Calculated properties

crystal, symmetry, method, remark, result, experiment
B20 RuGe, -, DFT-r2SCAN, -, "κph,a (300 K, r2SCAN BTE) 8.93 W m-1 K-1; b-axis lattice thermal conductivity at room temperature from the Boltzmann transport equation with r2SCAN 8.93 W m-1 K-1; lattice contribution to the c-axis thermal conductivity at room temperature from Boltzmann transport theory at the r2SCAN level 8.93 W m-1 K-1; phonon mean free path at 50% cumulative lattice thermal conductivity at room temperature (BTE, r2SCAN) 33.6 nm; isotopically pure average lattice thermal conductivity at room temperature (r2SCAN, BTE) 9.31 W m-1 K-1; four-phonon contribution to the total scattering rate of heat-carrying phonons at room temperature (BTE, r2SCAN) 4.6 %", -
Al₂GeTe, I-42d, r2SCAN+rVV10, -, "κph,a (300 K, r2SCAN BTE) 24.13 W m-1 K-1; b-axis lattice thermal conductivity at room temperature from the Boltzmann transport equation with r2SCAN 24.13 W m-1 K-1; lattice contribution to the c-axis thermal conductivity at room temperature from Boltzmann transport theory at the r2SCAN level 21.68 W m-1 K-1; phonon mean free path at 50% cumulative lattice thermal conductivity at room temperature (BTE, r2SCAN) 375.8 nm; isotopically pure average lattice thermal conductivity at room temperature (r2SCAN, BTE) 24.57 W m-1 K-1; four-phonon contribution to the total scattering rate of heat-carrying phonons at room temperature (BTE, r2SCAN) 9.6 %", -
Ti₃WN₆, Cmc2₁, DFT-r2SCAN, -, "κph,a (300 K, r2SCAN BTE) 5.93 W m-1 K-1; b-axis lattice thermal conductivity at room temperature from the Boltzmann transport equation with r2SCAN 2.73 W m-1 K-1; lattice contribution to the c-axis thermal conductivity at room temperature from Boltzmann transport theory at the r2SCAN level 6.48 W m-1 K-1; phonon mean free path at 50% cumulative lattice thermal conductivity at room temperature (BTE, r2SCAN) 20.5 nm; isotopically pure average lattice thermal conductivity at room temperature (r2SCAN, BTE) 5.07 W m-1 K-1; four-phonon contribution to the total scattering rate of heat-carrying phonons at room temperature (BTE, r2SCAN) 3.8 %", -
CdZn₂Se₃, Cc, r2SCAN+rVV10, -, "κph,a (300 K, r2SCAN BTE) 6.26 W m-1 K-1; b-axis lattice thermal conductivity at room temperature from the Boltzmann transport equation with r2SCAN 5.58 W m-1 K-1; lattice contribution to the c-axis thermal conductivity at room temperature from Boltzmann transport theory at the r2SCAN level 6.00 W m-1 K-1; phonon mean free path at 50% cumulative lattice thermal conductivity at room temperature (BTE, r2SCAN) 162.0 nm; isotopically pure average lattice thermal conductivity at room temperature (r2SCAN, BTE) 6.01 W m-1 K-1; four-phonon contribution to the total scattering rate of heat-carrying phonons at room temperature (BTE, r2SCAN) 15.1 %", -
YTiO3F, C2/m, DFT-r2SCAN, -, "κph,a (300 K, r2SCAN BTE) 3.83 W m-1 K-1; b-axis lattice thermal conductivity at room temperature from the Boltzmann transport equation with r2SCAN 6.09 W m-1 K-1; lattice contribution to the c-axis thermal conductivity at room temperature from Boltzmann transport theory at the r2SCAN level 3.09 W m-1 K-1; phonon mean free path at 50% cumulative lattice thermal conductivity at room temperature (BTE, r2SCAN) 22.8 nm; isotopically pure average lattice thermal conductivity at room temperature (r2SCAN, BTE) 4.21 W m-1 K-1; four-phonon contribution to the total scattering rate of heat-carrying phonons at room temperature (BTE, r2SCAN) 7.0 %", -
Bi₂OS₂, P4/nmm, r2SCAN+rVV10, -, "κph,a (300 K, r2SCAN BTE) 3.90 W m-1 K-1; b-axis lattice thermal conductivity at room temperature from the Boltzmann transport equation with r2SCAN 3.90 W m-1 K-1; lattice contribution to the c-axis thermal conductivity at room temperature from Boltzmann transport theory at the r2SCAN level 0.95 W m-1 K-1; phonon mean free path at 50% cumulative lattice thermal conductivity at room temperature (BTE, r2SCAN) 9.5 nm; isotopically pure average lattice thermal conductivity at room temperature (r2SCAN, BTE) 2.92 W m-1 K-1; four-phonon contribution to the total scattering rate of heat-carrying phonons at room temperature (BTE, r2SCAN) 9.5 %", -
BiGa₂Te₄, P4/nnc, r2SCAN+rVV10, -, "κph,a (300 K, r2SCAN BTE) 1.39 W m-1 K-1; b-axis lattice thermal conductivity at room temperature from the Boltzmann transport equation with r2SCAN 1.39 W m-1 K-1; lattice contribution to the c-axis thermal conductivity at room temperature from Boltzmann transport theory at the r2SCAN level 2.58 W m-1 K-1; phonon mean free path at 50% cumulative lattice thermal conductivity at room temperature (BTE, r2SCAN) 62.7 nm; isotopically pure average lattice thermal conductivity at room temperature (r2SCAN, BTE) 1.83 W m-1 K-1; four-phonon contribution to the total scattering rate of heat-carrying phonons at room temperature (BTE, r2SCAN) 7.7 %", -
calcite-type scandium borate, -, DFT-r2SCAN, -, "κph,a (300 K, r2SCAN BTE) 18.33 W m-1 K-1; b-axis lattice thermal conductivity at room temperature from the Boltzmann transport equation with r2SCAN 18.33 W m-1 K-1; lattice contribution to the c-axis thermal conductivity at room temperature from Boltzmann transport theory at the r2SCAN level 17.16 W m-1 K-1; phonon mean free path at 50% cumulative lattice thermal conductivity at room temperature (BTE, r2SCAN) 32.7 nm; isotopically pure average lattice thermal conductivity at room temperature (r2SCAN, BTE) 18.13 W m-1 K-1; four-phonon contribution to the total scattering rate of heat-carrying phonons at room temperature (BTE, r2SCAN) 4.8 %", "thermal conductivity = 23 W/(m K) (along c, 300 K, absolute steady-state longitudinal heat flow)"
SrLaTa₂O₃N₃, P1, DFT-r2SCAN, -, "κph,a (300 K, r2SCAN BTE) 2.90 W m-1 K-1; b-axis lattice thermal conductivity at room temperature from the Boltzmann transport equation with r2SCAN 2.80 W m-1 K-1; lattice contribution to the c-axis thermal conductivity at room temperature from Boltzmann transport theory at the r2SCAN level 2.42 W m-1 K-1; phonon mean free path at 50% cumulative lattice thermal conductivity at room temperature (BTE, r2SCAN) 4.1 nm; isotopically pure average lattice thermal conductivity at room temperature (r2SCAN, BTE) 2.71 W m-1 K-1; four-phonon contribution to the total scattering rate of heat-carrying phonons at room temperature (BTE, r2SCAN) 13.2 %", -
CoPt₃O₆, Cmmm, DFT-r2SCAN, without scattering by spins, "κph,a (300 K, r2SCAN BTE) 22.78 W m-1 K-1; b-axis lattice thermal conductivity at room temperature from the Boltzmann transport equation with r2SCAN 19.39 W m-1 K-1; lattice contribution to the c-axis thermal conductivity at room temperature from Boltzmann transport theory at the r2SCAN level 33.59 W m-1 K-1; isotopically pure average lattice thermal conductivity at room temperature (r2SCAN, BTE) 25.47 W m-1 K-1; κL along the highest-κ direction at room temperature (r2SCAN, BTE) 33.59 W m-1 K-1", -
iron disilicide, Cmce, DFT-r2SCAN, -, "κph,a (300 K, r2SCAN BTE) 26.59 W m-1 K-1; b-axis lattice thermal conductivity at room temperature from the Boltzmann transport equation with r2SCAN 26.92 W m-1 K-1; lattice contribution to the c-axis thermal conductivity at room temperature from Boltzmann transport theory at the r2SCAN level 27.23 W m-1 K-1; phonon mean free path at 50% cumulative lattice thermal conductivity at room temperature (BTE, r2SCAN) 53.9 nm; isotopically pure average lattice thermal conductivity at room temperature (r2SCAN, BTE) 27.83 W m-1 K-1; 4ph share of heat-carrying phonon scattering at room temperature in r2SCAN 3.03 %", "thermal conductivity = 4 W/(m K) (300 K), thermal conductivity = 4 W/(m K) (β, 300 K, lattice part)"
ilmenite-type zinc metatitanate, R-3, r2SCAN+rVV10, -, "κph,a (300 K, r2SCAN BTE) 7.29 W m-1 K-1; b-axis lattice thermal conductivity at room temperature from the Boltzmann transport equation with r2SCAN 7.29 W m-1 K-1; lattice contribution to the c-axis thermal conductivity at room temperature from Boltzmann transport theory at the r2SCAN level 6.10 W m-1 K-1; phonon mean free path at 50% cumulative lattice thermal conductivity at room temperature (BTE, r2SCAN) 41.1 nm; isotopically pure average lattice thermal conductivity at room temperature (r2SCAN, BTE) 6.96 W m-1 K-1; four-phonon contribution to the total scattering rate of heat-carrying phonons at room temperature (BTE, r2SCAN) 10.4 %", -
scandium tellurate, P2₁2₁2₁, DFT-r2SCAN, -, "κph,a (300 K, r2SCAN BTE) 6.26 W m-1 K-1; b-axis lattice thermal conductivity at room temperature from the Boltzmann transport equation with r2SCAN 6.51 W m-1 K-1; lattice contribution to the c-axis thermal conductivity at room temperature from Boltzmann transport theory at the r2SCAN level 6.02 W m-1 K-1; phonon mean free path at 50% cumulative lattice thermal conductivity at room temperature (BTE, r2SCAN) 46.3 nm; isotopically pure average lattice thermal conductivity at room temperature (r2SCAN, BTE) 6.33 W m-1 K-1; four-phonon contribution to the total scattering rate of heat-carrying phonons at room temperature (BTE, r2SCAN) 2.2 %", -
Ga2Te2Se, Cc, r2SCAN+rVV10, -, "κph,a (300 K, r2SCAN BTE) 4.18 W m-1 K-1; b-axis lattice thermal conductivity at room temperature from the Boltzmann transport equation with r2SCAN 3.05 W m-1 K-1; lattice contribution to the c-axis thermal conductivity at room temperature from Boltzmann transport theory at the r2SCAN level 4.67 W m-1 K-1; phonon mean free path at 50% cumulative lattice thermal conductivity at room temperature (BTE, r2SCAN) 69.4 nm; isotopically pure average lattice thermal conductivity at room temperature (r2SCAN, BTE) 3.90 W m-1 K-1; four-phonon contribution to the total scattering rate of heat-carrying phonons at room temperature (BTE, r2SCAN) 11.6 %", -
silver zinc tin sulfide, I-42m, DFT-r2SCAN, -, "κph,a (300 K, r2SCAN BTE) 1.60 W m-1 K-1; b-axis lattice thermal conductivity at room temperature from the Boltzmann transport equation with r2SCAN 1.60 W m-1 K-1; lattice contribution to the c-axis thermal conductivity at room temperature from Boltzmann transport theory at the r2SCAN level 0.87 W m-1 K-1; phonon mean free path at 50% cumulative lattice thermal conductivity at room temperature (BTE, r2SCAN) 7.4 nm; isotopically pure average lattice thermal conductivity at room temperature (r2SCAN, BTE) 1.37 W m-1 K-1; four-phonon contribution to the total scattering rate of heat-carrying phonons at room temperature (BTE, r2SCAN) 31.0 %", -
tin monoselenide, Pnma, r2SCAN+rVV10, -, "κph,a (300 K, r2SCAN BTE) 0.93 W m-1 K-1; lattice contribution to the c-axis thermal conductivity at room temperature from Boltzmann transport theory at the r2SCAN level 1.43 W m-1 K-1; phonon mean free path at 50% cumulative lattice thermal conductivity at room temperature (BTE, r2SCAN) 13.0 nm; isotopically pure average lattice thermal conductivity at room temperature (r2SCAN, BTE) 1.79 W m-1 K-1; four-phonon contribution to the total scattering rate of heat-carrying phonons at room temperature (BTE, r2SCAN) 15.7 %", "thermal conductivity = 1 W/(m K) (polycrystal, 95% dense, 295 K, laser flash), thermal conductivity = 1.9 W/(m K) (single crystal, along c, 300 K, total)"
BaGeSi₃O₉, P-6c2, DFT-r2SCAN, -, "κph,a (300 K, r2SCAN BTE) 3.18 W m-1 K-1; b-axis lattice thermal conductivity at room temperature from the Boltzmann transport equation with r2SCAN 3.18 W m-1 K-1; lattice contribution to the c-axis thermal conductivity at room temperature from Boltzmann transport theory at the r2SCAN level 6.72 W m-1 K-1; phonon mean free path at 50% cumulative lattice thermal conductivity at room temperature (BTE, r2SCAN) 13.0 nm; isotopically pure average lattice thermal conductivity at room temperature (r2SCAN, BTE) 4.45 W m-1 K-1; four-phonon contribution to the total scattering rate of heat-carrying phonons at room temperature (BTE, r2SCAN) 7.0 %", -
BaMnTeO₆, P312, DFT-r2SCAN, without scattering by spins, "κph,a (300 K, r2SCAN BTE) 9.79 W m-1 K-1; b-axis lattice thermal conductivity at room temperature from the Boltzmann transport equation with r2SCAN 9.79 W m-1 K-1; lattice contribution to the c-axis thermal conductivity at room temperature from Boltzmann transport theory at the r2SCAN level 4.84 W m-1 K-1; isotopically pure average lattice thermal conductivity at room temperature (r2SCAN, BTE) 8.23 W m-1 K-1; κL along the highest-κ direction at room temperature (r2SCAN, BTE) 9.79 W m-1 K-1", -
BNGS, P321, DFT-r2SCAN, -, "κph,a (300 K, r2SCAN BTE) 2.37 W m-1 K-1; b-axis lattice thermal conductivity at room temperature from the Boltzmann transport equation with r2SCAN 2.37 W m-1 K-1; lattice contribution to the c-axis thermal conductivity at room temperature from Boltzmann transport theory at the r2SCAN level 3.55 W m-1 K-1; phonon mean free path at 50% cumulative lattice thermal conductivity at room temperature (BTE, r2SCAN) 38.4 nm; isotopically pure average lattice thermal conductivity at room temperature (r2SCAN, BTE) 2.77 W m-1 K-1; four-phonon contribution to the total scattering rate of heat-carrying phonons at room temperature (BTE, r2SCAN) 8.6 %", -
Mg2GaSbO6, R3, DFT-r2SCAN, -, "κph,a (300 K, r2SCAN BTE) 11.90 W m-1 K-1; b-axis lattice thermal conductivity at room temperature from the Boltzmann transport equation with r2SCAN 11.90 W m-1 K-1; lattice contribution to the c-axis thermal conductivity at room temperature from Boltzmann transport theory at the r2SCAN level 13.64 W m-1 K-1; phonon mean free path at 50% cumulative lattice thermal conductivity at room temperature (BTE, r2SCAN) 72.0 nm; isotopically pure average lattice thermal conductivity at room temperature (r2SCAN, BTE) 12.59 W m-1 K-1; four-phonon contribution to the total scattering rate of heat-carrying phonons at room temperature (BTE, r2SCAN) 3.9 %", -
ordered MgGe₀.₅Si₀.₅As₂, I-4, DFT-r2SCAN, -, "κph,a (300 K, r2SCAN BTE) 16.69 W m-1 K-1; b-axis lattice thermal conductivity at room temperature from the Boltzmann transport equation with r2SCAN 16.69 W m-1 K-1; lattice contribution to the c-axis thermal conductivity at room temperature from Boltzmann transport theory at the r2SCAN level 17.92 W m-1 K-1; phonon mean free path at 50% cumulative lattice thermal conductivity at room temperature (BTE, r2SCAN) 235.7 nm; isotopically pure average lattice thermal conductivity at room temperature (r2SCAN, BTE) 17.40 W m-1 K-1; four-phonon contribution to the total scattering rate of heat-carrying phonons at room temperature (BTE, r2SCAN) 9.7 %", -
AgGa₂AsSe₂, I-4m2, DFT-r2SCAN, -, "κph,a (300 K, r2SCAN BTE) 2.44 W m-1 K-1; b-axis lattice thermal conductivity at room temperature from the Boltzmann transport equation with r2SCAN 2.44 W m-1 K-1; lattice contribution to the c-axis thermal conductivity at room temperature from Boltzmann transport theory at the r2SCAN level 0.81 W m-1 K-1; phonon mean free path at 50% cumulative lattice thermal conductivity at room temperature (BTE, r2SCAN) 12.6 nm; isotopically pure average lattice thermal conductivity at room temperature (r2SCAN, BTE) 1.91 W m-1 K-1; four-phonon contribution to the total scattering rate of heat-carrying phonons at room temperature (BTE, r2SCAN) 26.1 %", -
K₂SiAs₂, Ibam, DFT-r2SCAN, -, "κph,a (300 K, r2SCAN BTE) 1.12 W m-1 K-1; b-axis lattice thermal conductivity at room temperature from the Boltzmann transport equation with r2SCAN 0.86 W m-1 K-1; lattice contribution to the c-axis thermal conductivity at room temperature from Boltzmann transport theory at the r2SCAN level 2.79 W m-1 K-1; phonon mean free path at 50% cumulative lattice thermal conductivity at room temperature (BTE, r2SCAN) 17.0 nm; isotopically pure average lattice thermal conductivity at room temperature (r2SCAN, BTE) 1.61 W m-1 K-1; four-phonon contribution to the total scattering rate of heat-carrying phonons at room temperature (BTE, r2SCAN) 12.0 %", -
ordered In₀.₅Ga₀.₅As₀.₅P₀.₅, R3m, r2SCAN+rVV10, -, "κph,a (300 K, r2SCAN BTE) 22.52 W m-1 K-1; b-axis lattice thermal conductivity at room temperature from the Boltzmann transport equation with r2SCAN 22.52 W m-1 K-1; lattice contribution to the c-axis thermal conductivity at room temperature from Boltzmann transport theory at the r2SCAN level 20.28 W m-1 K-1; phonon mean free path at 50% cumulative lattice thermal conductivity at room temperature (BTE, r2SCAN) 240.8 nm; isotopically pure average lattice thermal conductivity at room temperature (r2SCAN, BTE) 21.95 W m-1 K-1; four-phonon contribution to the total scattering rate of heat-carrying phonons at room temperature (BTE, r2SCAN) 14.4 %", -